Calculated properties

[SCAN+rVV10] spinel CuRh2S4 (remark: doubtful: the average over energy may be far from the value at the Fermi level itself, and can even change the other way): density of states within about 0.4 eV of the Fermi level = 0.481 states/eV per atom
[r2SCAN] Co7Pt2Y3 in No. 166: density of states within about 0.4 eV of the Fermi level = 0.852 states/eV per atom, spin polarisation near the Fermi level = -56.08 %, largest spin moment on one atom = 1.719 μB
[LDA] Bi2CoHf3Zr3 in No. 189: volume = 21 Å³/atom
[PBEsol] Cu3Ni4Zn in No. 139 (remark: doubtful: the average over energy may be far from the value at the Fermi level itself, and can even change the other way): density of states within about 0.2 eV of the Fermi level = 1.210 states/eV per atom
[HSE06] Ir3RuO8 in Immm, +1% uniaxial strain along [100]: calculated band gap = 0.0 eV
[HSE06] Au2PbSe4Si in No. 23, on the lattice of BaAu2SiSe4: mean electron mass = 0.53 m_e
[PBEsol] Pb2Y in No. 141: volume = 30 Å³/atom; vs experimental value: Pb2Y (Cmcm): volume 27.77 Å³/atom (diffraction)
[HSE12] Al5Co2Ti in No. 139: volume = 13 Å³/atom
[PBEsol+D3(BJ)-ATM] CsUZrTe5 in Pmma, +1.5% shear strain between [001] and [010]: calculated band gap = 0.0 eV
[PET-MAD-S 1.6 (machine-learned potential)] PbSn4Se5 in R-3m: elastic constant C44 = 38.49 GPa, Poisson's ratio (Hill average) = 0.281, longitudinal speed of sound in a polycrystal = 3.592 km/s, transverse speed of sound in a polycrystal = 1.982 km/s, elastic Debye temperature = 216.9 K
[LDA] F6In2Zr in No. 162, at 3 GPa: calculated band gap = 1.9 eV
[PBEsol] PbBi2O4 in C2/m: transverse speed of sound in a polycrystal = 1.571 km/s, elastic Debye temperature = 197.9 K